| crystal | symmetry | case | functional | remark | result | experiment |
|---|---|---|---|---|---|---|
| PbSb2O6-type CaSb2O6 | P-31m | neutral vacancy on the Ca sublattice | r²SCAN | - | vacancy-induced Δμ_tot 2 μ_B | - |
| Sc3PtCu2 | P-3m1 | - | r2SCAN, from the Fermi surface | - | mean intraband plasma frequency 4.27 eV | - |
| La4Rh3 | I-43d | (211) surface | r²SCAN | - | E_surf 0.9 J m⁻² | - |
| Ca7ZnV8O16 | C2/m | - | HSE06 | - | net spin moment 0.0 μB per atom | - |
| HfMoN | P4/nmm | - | r²SCAN | - | density ρ 12.16 g/cm^3; formation energy ΔEcp relative to the most competing phases 35 meV atom⁻¹; cohesive energy 6.91 eV/atom; DOS at EF 0.35 per eV per atom | - |
| ZrSiO4 | I41/amd | - | r²SCAN | - | density ρ 4.63 g/cm^3; formation energy ΔEcp relative to the most competing phases -41 meV atom⁻¹; cohesive energy 7.02 eV/atom | density 4.56 g/cm³ (zircon, theoretical density) |
| Mg2CdTe3 | Cc | - | DD-r2SCANH with spin-orbit coupling | - | calculated bandgap 3.0 eV | - |
| Mn3Cr(PO4)4 | Pm | - | r2SCAN+U | - | density ρ 3.67 g/cm^3; formation energy ΔEcp relative to the most competing phases 23 meV atom⁻¹ | - |
| Mg2Zn7 | R-3m | (10-11) surface | r²SCAN | perhaps lowered by a distortion | E_surf 0.9 J m⁻² | - |
| Ge2N3H | Cmc21 | - | r2SCAN+rVV10 | - | net spin moment 0.0 μB per atom | - |
| B-type Sm2O3 | - | - | r²SCAN | - | average volume per atom 15 Å^3/atom | volume 14.97 Å³/atom (diffraction) |
| Sr4Sn5GeO16 | Cm | - | r2SCANh | - | net spin moment 0.0 μB per atom | - |
| BaBi2O4 | C2/m | Si in an interstitial position | r2SCAN+rVV10, against HSE06's band edges | - | donor transition level below the conduction band minimum 0.61 eV; deepest defect level measured from the nearest band edge 1.37 eV | - |
| CuTaS3 | Pnma | - | r²SCAN | - | density ρ 5.68 g/cm^3; formation energy ΔEcp relative to the most competing phases -42 meV atom⁻¹; cohesive energy 5.06 eV/atom | - |
| Mn5Ga3 | P4/mmm | - | r²SCAN | - | ΔHf -0.2 eV/atom | - |
| Cu5FeO8 | F-43m | - | r2SCAN+U+rVV10 | - | ΔHf -0.8 eV/atom | - |
| InNb3O9 | C2/c | - | HSE06 | - | calculated bandgap 5.2 eV | - |
| SrGa2As2 | P2/m | - | r2SCAN+rVV10 | - | bulk modulus B0 59 GPa | - |
| MgNiIr | Imma | (101) surface | RPA, on RPBE's structures | - | adsorption energy of CO in the random phase approximation -1.62 eV | - |
| BaZn2Si2O7 | Cmcm | (110) surface | HSE06, as a correction to r2SCAN | about 1.3 eV less on a face of like energy | electron affinity χ calculated with HSE06 2.68 eV; HSE06 ionization potential 7.95 eV | - |
| Au(NO2)(NO3)4 | P21/c | - | HSE06+D3 | - | calculated bandgap 3.8 eV | - |
| KLuTe2 | R-3m | - | r2SCAN+rVV10 | - | G 22 GPa; modulus of elasticity in tension 54 GPa | - |
| Cd5TeSe4 | P3m1 | - | r2SCAN+rVV10 | - | shallow-donor binding energy in the hydrogenic effective-mass approximation 13.5 meV; donor Bohr radius 53.6 angstrom; static relative permittivity εr screening a point charge 9.9 | - |
| NaZnP | P4/nmm | - | the study of doping limits (r2SCAN, against HSE06's band edges) | - | n-type Fermi-level limit below EC 0.52 eV; p-type doping limit relative to the valence band maximum -0.61 eV; minimum of the electron and hole doping limits -0.61 eV | - |